Computed values

## CoPtAl2 (P4/mmm)
SevenNet-0 (machine-learned potential) results
remark: without LO-TO splitting
highest-frequency Γ mode without LO–TO splitting: 347 cm⁻¹

## tungsten disilicide, film with its surfaces parallel to the (001) planes, about 12 Å thick, with As for the outermost Si
DFT-PBE results
density of electronic states g(E) within roughly 0.2 eV on either side of the Fermi level: 0.675 states/eV per atom

## HfSiO4 (Pmn21), (100) surface, 8.9 Å film
DFT-PBE results
ionization potential: 5.68 eV

## BP (P63/mmc), sheet, 1 layer
DFT-HSE06 results
calculated direct band gap: 1.379 eV
measured: BP (F-43m): smallest direct gap = 4.25 eV (film, photo- and electroreflectance)

## scandium sesquisulfide (C2/m, monoclinic)
vdW-DF-cx results
remark: doubtful: it includes the strain energy of another functional's geometry
enthalpy of formation: -2.22 eV per atom
measured: Sc2S3 (Fddd): formation enthalpy = -1171.5 kJ/mol (298 K)

## Hf2ZrC3(10-10) (P-3m1, trigonal), 5.7 Å film
r2SCAN+rVV10 results
calculated band gap Eg: 0.00 eV

## HfZr2TiO8 (P2, monoclinic), F at the O position (site 2 of 4), 1 in 32
DFT-PBEsol results
remark: doubtful: the moment doesn't fit the electron count, so bands are partly filled on this k-mesh
total spin moment ms of the cell: 0.690 μB
maximum local spin moment: 0.116 μB

## GeTiO4 (P-421m)
MACE-MPA-0 (machine-learned potential) results
V/N: 10.2 Å³ per atom

## lithium hydroxide (P4/nmm, tetragonal), 2D sheet, 2 layers
DFT (LDA) results
cleavage energy Ecl: 0.34 J/m^2

## KO3Cl phase II (R3m, rhombohedral)
DFT-r2SCAN results
V/N: 16.2 Å³ per atom
measured: KO3Cl (P21/m): volume = 17.05 Å³/atom (diffraction)

## SnSSe (P3m1, trigonal), 2D sheet, 2 layers
PBE+D3(BJ) results
calculated direct band gap: 1.190 eV

## PtAu(11-20) (P-6m2, hexagonal), 12.5 Å film
DFT (LDA) results
surface energy σ: 2.13 J/m^2

## niobium arsenide (I41md, tetragonal)
DFT-PBEsol results
calculated energy gap between occupied and unoccupied states: 0.050 eV

## MoGe(001) (P213, cubic), 7.4 Å film
DFT-PBE results
remark: doubtful: it includes the strain energy of another functional's geometry
surface energy σ: 1.68 J/m^2

## GaAl2As3 (P3m1, trigonal)
DFT-PBE results
cell length a: 4.054 Å
c-axis lattice parameter: 20.00 Å

## LiO4I (I41/a, tetragonal), 2D sheet, 4 layers
PBE+D3(BJ) results
ionization potential: 8.45 eV

## SnZnSeTe(11-20) (R3m, rhombohedral), 6.1 Å film
DFT-PBEsol results
average nearest-neighbor distance: 2.589 Å
distance between the top and bottom atomic planes of the slab: 4.307 Å
separation of the closest pair of atoms: 2.361 Å

## nickel monosilicide(010) (Pmmn, orthorhombic), 4.9 Å film
r2SCAN+rVV10 results
remark: doubtful: it includes the strain energy of another functional's geometry
surface energy σ: 2.06 J/m^2

## ordered Cd0.5Zn0.5Se (Pmc21, orthorhombic), neutral interstitial Cd, 32-atom cell, from the pure elements
DFT-PBE results
remark: doubtful
E_form: 1.95 eV

## PbSb2O6-type strontium metaantimonate (P-31m, trigonal)
DFT-PBEsol results
ε∞ (isotropic average): 3.479
zero-frequency electronic refractive index (directional average): 1.865
double refraction (ne − no): -0.182

## HfSn3S8 (P-3m1, trigonal), 2D sheet, 1 layer
HSE06@PBE results
calculated band gap Eg: 1.85 eV

## ordered Ta0.5Nb0.5P(010) (Pmm2, orthorhombic), 5.0 Å film
DFT-PBEsol results
average nearest-neighbor distance: 2.446 Å
distance between the top and bottom atomic planes of the slab: 3.303 Å
separation of the closest pair of atoms: 2.377 Å

## Li6VBr8 (I4/mmm, tetragonal)
SCAN results
maximum local spin moment: 2.633 μB

## lanthanum ditelluride(100) (Pma2, orthorhombic), 20.3 Å film
MS2 results
E_vac − EF: 4.43 eV